DFT results

Q: What does r2SCAN give for the Ba-Cd-Zn-Bi compound BaCdZnBi<sub>2</sub> (space group Cmc2<sub>1</sub>, #36)?
A: The enthalpy of formation is -0.43 eV per atom.

Task: estimate the PBEsol result for the barium cobalt gallium arsenide BaCo<sub>2</sub>GaAs (space group Cmme, #67) (moments aligned ferromagnetically).
Answer: enthalpy of formation -0.40 eV per atom

Q: What does SevenNet-0 (machine-learned potential) give for the Ta-Ti compound Ta<sub>2</sub>Ti<sub>5</sub> (space group C2/m, #12)?
A: The enthalpy of formation is -0.01 eV per atom.

Q: What does PBEsol give for AlGa<sub>3</sub>N<sub>2</sub>Sb<sub>2</sub> (space group Pm, #6)?
A: The enthalpy of formation is -0.17 eV per atom.

Q: What does MACE-MPA-0 (machine-learned potential) give for Cd<sub>6</sub>S<sub>2</sub>SnTe<sub>8</sub>Zn<sub>3</sub> (space group P1, #1)?
A: The enthalpy of formation is -0.46 eV per atom.

Task: estimate the vdW-DF3-opt2 result for Hg<sub>3</sub>PbSSe<sub>3</sub> (space group P3m1, #156).
Answer: enthalpy of formation -0.17 eV per atom

Task: estimate the PBEsol result for LaPd (space group Cmcm).
Answer: enthalpy of formation -0.77 eV per atom
In the lab, it shows a formation enthalpy of -150 kJ/mol (298 K, high temperature calorimetry).

Q: What does LDA give for the Ru-Ir-Co compound RuIrCo (space group P3m1, #156)?
A: The enthalpy of formation is 0.04 eV per atom.

Task: estimate the PBEsol result for YHfNi2 (space group P4/mmm).
Answer: enthalpy of formation -0.42 eV per atom

Task: estimate the SCAN result for the Re-Ni compound ReNi<sub>7</sub> (space group P-6m2, #187) (remark: doubtful: it includes the strain energy of another functional's geometry).
Answer: enthalpy of formation 0.11 eV per atom

Task: estimate the PET-MAD-S 1.6 (machine-learned potential) result for Pb<sub>5</sub>SSe<sub>4</sub> (space group C2/m, #12).
Answer: enthalpy of formation -0.69 eV per atom

Task: estimate the r2SCAN result for the beryllium cadmium copper sulfide Be<sub>3</sub>CdCu<sub>3</sub>S<sub>7</sub> (space group R3m, #160).
Answer: enthalpy of formation -0.67 eV per atom

Q: What does r2SCAN give for the indium cobalt fluoride InCoF<sub>6</sub> (space group R-3, #148)?
A: The enthalpy of formation is -2.44 eV per atom.

Task: estimate the HSE06 result for the Co-Ni-Pd compound Co<sub>2</sub>NiPd (space group P2<sub>1</sub>/m, #11) (remark: doubtful: it includes the strain energy of another functional's geometry).
Answer: enthalpy of formation -0.11 eV per atom

Q: What does PBEsol give for AuGaOS (space group P2<sub>1</sub>/c, #14)?
A: The enthalpy of formation is -0.88 eV per atom.

Task: estimate the TM result for the hafnium tantalum tungsten nitride Hf<sub>3</sub>Ta<sub>2</sub>WN<sub>6</sub> (space group P3m1, #156) (remark: doubtful: it includes the strain energy of another functional's geometry).
Answer: enthalpy of formation -1.29 eV per atom

Q: What does PBEsol give for the Ba-Pd-Au-Ga compound BaPdAuGa (space group R3m, #160)?
A: The enthalpy of formation is -0.62 eV per atom.

Task: estimate the SevenNet-0 (machine-learned potential) result for Cs<sub>2</sub>FH<sub>4</sub>In (space group P4/mmm, #123).
Answer: enthalpy of formation -0.65 eV per atom

Q: What does optB88-vdW give for B<sub>2</sub>N<sub>4</sub>ScY (space group Pmm2, #25) (remark: doubtful: it includes the strain energy of another functional's geometry)?
A: The enthalpy of formation is -0.93 eV per atom.

Q: What does RPA@PBEsol give for Co2FeSi (space group Fm-3m) (remark: doubtful: it includes the strain energy of another functional's geometry)?
A: The enthalpy of formation is -0.31 eV per atom.
In experiments on it, the formation enthalpy is -154 kJ/mol (powder, 298 K, high-temperature direct synthesis calorimetry).

Task: estimate the MS0 result for PtAgRu6 (space group P2/m) (remark: doubtful: it includes the strain energy of another functional's geometry).
Answer: enthalpy of formation 0.19 eV per atom

Q: What does PBEsol give for the copper silicide CuSi (space group F-43m, #216)?
A: The enthalpy of formation is 0.65 eV per atom.

Q: What does HSE06 give for the cadmium zirconium nitride CdZrN<sub>2</sub> (space group P3m1, #156)?
A: The enthalpy of formation is -0.80 eV per atom.

Task: estimate the SevenNet-0 (machine-learned potential) result for the nickel manganese antimonide Ni<sub>5</sub>Mn<sub>2</sub>Sb (space group I4/mmm, #139) (remark: doubtful: it relaxed to a cell whose proportions differ from the given one's by over 8%).
Answer: enthalpy of formation -0.09 eV per atom